At the r2SCAN meta-GGA level, Zr2CO (P4/mmm) shows a compression modulus of 231 GPa.
According to DFT (PBE), L12 Pt3Sn (Pm-3m, No. 221) (under 4 GPa) has an average volume per atom of 16 Å³/atom. Measurements on Pt3Sn (Pm-3m) at ambient pressure find a volume of 16.00 Å³/atom (diffraction).
At the PBE+D3(BJ) level, FeNbAs2Cl2 (P-6m2, No. 187) (+2% (0001) biaxial strain) shows an average volume per atom of 18 Å³/atom.
According to DFT (PBE), Sc3LaB (Pm-3m) (on the lattice of Sc3LaN) has a calculated band gap of 0.0 eV.
According to vdW-DF-cx, LiZr2S4 (C2/m) (-2.4% biaxial strain in the (100) plane) has a calculated band gap of 0.0 eV.
According to DFT (PBEsol), LaLuY2O6 (Pm, No. 6) has an electron band mass of 1.11 mₑ.
According to HSE06@PBE, GeSi3O8 (P3, No. 143) (under 3 GPa) has a calculated band gap of 6.8 eV.
According to DFT (PBEsol), rutile SnO2 (under 4 GPa) has an a-axis lattice constant of 4.731 Å, a cell length c of 3.202 Å, a density ρ of 6.984 g/cc, an average nearest-neighbor distance ⟨d_NN⟩ of 2.047 Å and a ⟨d_NN⟩ (Sn site, 6-fold coordination) of 2.056 Å. When SnO2 (rutile type, P42/mnm) at ambient pressure is measured, a = 4.75, c = 3.19 Å. When SnO2 (tetragonal, P42/mnm) at ambient pressure is measured, the density is 6950 kg/m³, or 6.95 g/cm³ (293 K).
According to DFT (PBE), alpha-BiFeO3 (+0.5% (0001) biaxial strain) has a maximum spin magnetic moment on a single atom of 3.706 Bohr magnetons, an energy difference ΔE with respect to the unstrained lattice of 0.445 meV/atom and a mean biaxial stress (tension positive) of 1.349 GPa. Experiment gives BiFeO3 (R3c) an ordered moment of 3.9 μB (for Fe, give or take 0.2, including the spin that spreads onto neighbouring oxygen, at 5 K, by inelastic neutron scattering, on a single crystal).
According to DFT (PBEsol), CuCrO2 (C2/m) (+2.4% uniaxial strain along [001]) has a d_max from O to its first coordination shell of 1.977 Å and an average strain perpendicular to the loading direction of -1.082 %.
According to PBEsol+D3(BJ), SrSnO2 (P4mm) (remark: doubtful: it relaxed to a cell whose proportions differ from the given one's by over 8%) has a heat of formation of -2.2 eV per atom.
At the Stillinger-Weber (force field) level, Zn7S2Se5 (R3m) (+1.5% uniaxial strain along [0001]) shows an average volume per atom of 22 Å³/atom.